Simulation summary

At the r²SCAN level, tetragonal Cu2ZnGeTe4 [I-4] (-1% biaxial strain in the (001) plane) shows a relative change in the (001) interplanar spacing of 1.098 %.
At the PBEsol level, tetragonal BaMgO2 [P4/nmm] shows a CBM effective mass of 0.51 m0.
At the r²SCAN level, tetragonal BSi2As [I-42d] (remark: doubtful: the gap is so narrow that the bands may be inverted) shows a CBM effective mass of 0.29 m0.
At the PBEsol level, tetragonal NaBa4CuC2O10 [I-42m] (at 12 GPa) shows an atomic volume of 12.7 Å³ per atom.
According to r2SCANh, 2H-WSe2 (+0.75% biaxial strain in the (0001) plane) has a theoretical band gap E_g of 1.51 eV. Experiment gives unstrained WSe2 (2H, P63/mmc) a band gap of 1.2 eV.
According to PBEsol, B2CTe [I-42d] (remark: doubtful: the gap is so narrow that the bands may be crossed or inverted) has a theoretical lowest direct band-gap energy E_dir of 0.067 eV.
According to HSE06, TiSi2C3 [P3m1] (+1% biaxial strain in the (10-10) plane, other dimensions held) has a theoretical lowest direct band-gap energy E_dir of 2.033 eV.
At the MS-B86bl level, orthorhombic Ga5AlN6 [Cmmm] (+1% biaxial strain in the (001) plane) shows a theoretical lowest direct band-gap energy E_dir of 1.256 eV.
According to r²SCAN, BaPdSiGe2 [I4mm] has a length of lattice vector a of 4.546 angstrom, a c-axis length of 10.20 angstrom, a density of 6.570 g/cm^3, an average nearest-neighbor distance ⟨d_NN⟩ of 2.708 angstrom, a shortest Ge–X distance (X in the first shell) of 2.560 angstrom and a longest Ge–neighbour distance in the first coordination sphere of 2.673 angstrom.
According to HISS, hexagonal AuRh [P-6m2] has a density of electronic states g(E) within roughly 0.2 eV on either side of the Fermi level of 0.306 states/eV per atom, a spin polarization near E_F of -37.05 % and a largest single-site spin moment (m_max) of 1.507 Bohr magnetons.
According to HSE06, B11 TiAu (+1.6% uniaxial strain along [001]) has a density of electronic states g(E) within roughly 0.2 eV on either side of the Fermi level of 0.391 states/eV per atom, an average band velocity magnitude at E_F of 5.702 10⁵ m/s, a strain energy of 1.557 meV/atom and an applied uniaxial stress (σ > 0 for tension) of 1.703 GPa.
According to OFR2, rhombohedral Ti3Nb3Ir2 [R32] has a theoretical band gap E_g of 0.00 eV.
At the r2SCAN+D3(BJ) level, monoclinic Nb2Ti2CN [Pm] (on the lattice of Hf2Ti2CN) shows a density of electronic states g(E) within roughly 0.2 eV on either side of the Fermi level of 0.480 states/eV per atom.
At the revTPSS level, MgTiCu2 [Fm-3m] shows a density of electronic states g(E) within roughly 0.2 eV on either side of the Fermi level of 0.567 states/eV per atom and an average band velocity magnitude at E_F of 3.898 10⁵ m/s.
According to SevenNet-l3i5 (machine-learned potential), Sr2Pd3Ge [R-3m] has an atomic volume of 20.9 Å³ per atom.
At the WC level, Pd5AuIn2 [I4/mmm] (remark: doubtful: the average over energy may be far from the value at the Fermi level itself, and can even change the other way) shows a density of electronic states g(E) within roughly 0.2 eV on either side of the Fermi level of 0.509 states/eV per atom.